First-principles data

According to PET-MAD-S 1.6 (machine-learned potential), Be2 Bi1 Ge2 P3 [No. 5] has a mean atomic volume of 19.7 Å3/atom.
According to PET-OMat-S (machine-learned potential), Fe3 In1 Pt4 [No. 47] has a mean atomic volume of 15.0 Å3/atom.
As measured, Fe3O4 (Fd-3m) has a volume of 10.58 Å³/atom (diffraction). According to PBEsol, CaTi2O4-type iron(II,III) oxide (remark: not the ground state; doubtful) has a mean atomic volume of 8.8 Å3/atom.
At the HSE06+D3(BJ) level, AuGaSeTe [R3m] (remark: doubtful: it relaxed to a cell whose proportions differ from the given one's by over 8%) shows a mean atomic volume of 23.7 Å3/atom.
At the MACE-MPA-0 (machine-learned potential) level, Nb1 Ni1 Si1 [No. 74] shows a mean atomic volume of 13.3 Å3/atom.
At the LDA level, Cr1 Ir3 [No. 194] (uniaxially strained by +0.75% along [0001]) (remark: doubtful) shows a mean atomic volume of 13.2 Å3/atom.
According to AM05, Mg3 S2 Te3 Zn2 [No. 44] has a mean atomic volume of 27.1 Å3/atom.
According to HSE06, Al7 Ba2 Ga1 Ir2 [No. 10] has a mean atomic volume of 21.3 Å3/atom.
According to PBEsol, Au4 Eu1 Sn4 Sr1 [No. 99] has a mean atomic volume of 24.2 Å3/atom.
Experimentally, VCoSi (Pnma) has a volume of 12.23 Å³/atom (293 K, diffraction). According to SevenNet-l3i5 (machine-learned potential), VCoSi [R-3m] has a mean atomic volume of 13.5 Å3/atom.
In the lab, unstrained AsSe (P21/c) shows a volume of 26.63 Å³/atom (diffraction). According to MACE-MPA-0+D3(BJ) (machine-learned potential), AsSe (arsenic monoselenide) [No. 14] (uniaxially strained by -1% along [010]) has a mean atomic volume of 27.0 Å3/atom.
In the lab, Se (P21/c) at ambient pressure shows a volume of 30.13 Å³/atom (diffraction). At the LDA level, Se (selenium) [No. 166] (P = 8 GPa) shows a mean atomic volume of 19.3 Å3/atom.
According to PBEsol, C4 Lu1 Mn4 Sc1 [No. 22] ((001) biaxial strain, ε = +2.4%) has a mean atomic volume of 10.9 Å3/atom.
As measured, Ba1 Ge5 (Imma) has a volume of 23.24 Å³/atom (293 K, diffraction). According to MACE-MPA-0 (machine-learned potential), Ba1 Ge5 [No. 191] has a mean atomic volume of 23.3 Å3/atom.
When CaBPO5 (P3221) is measured, the volume is 10.65 Å³/atom (diffraction). At the mBEEF level, stillwellite-type calcium borophosphate shows a mean atomic volume of 10.8 Å3/atom.
According to PBEsol, B2 Co1 Mn1 [No. 26] has a mean atomic volume of 7.8 Å3/atom.
In experiments on Rh (Fm-3m), the volume is 13.75 Å³/atom (diffraction). At the PBEsol level, Rh [Fm-3m] shows a mean atomic volume of 13.5 Å3/atom.
According to r²SCAN+rVV10, indium β-alumina (InAl₁₁O₁₇) ((101̄0) biaxial strain, ε = -1%) has a mean atomic volume of 10.5 Å3/atom.
According to PBEsol, S1 Se1 Zr2 [No. 15] has a mean atomic volume of 18.5 Å3/atom.
According to PET-MAD-S 1.6+D3(BJ) (machine-learned potential), F1 H1 La2 Se2 [No. 187] has a mean atomic volume of 20.3 Å3/atom.
At the LDA level, La1 Pd2 [No. 227] shows a mean atomic volume of 18.8 Å3/atom.
When unstrained YN (Fm-3m) is measured, the volume is 14.65 Å³/atom (diffraction). At the HSE06 level, rock-salt YN [Fm-3m] (+2% uniaxial strain along [001]) shows a mean atomic volume of 14.7 Å3/atom.
As measured, CaCO3 (R-3c) at ambient pressure has a volume of 12.24 Å³/atom (diffraction). According to r2SCAN, post-aragonite CaCO3 [Pmmn] (at 2 GPa) has a mean atomic volume of 10.3 Å3/atom.
According to MACE-MPA-0 (machine-learned potential), Al2 Co3 Ni1 [No. 8] ((100) biaxial strain, ε = -0.8%) has a mean atomic volume of 11.6 Å3/atom.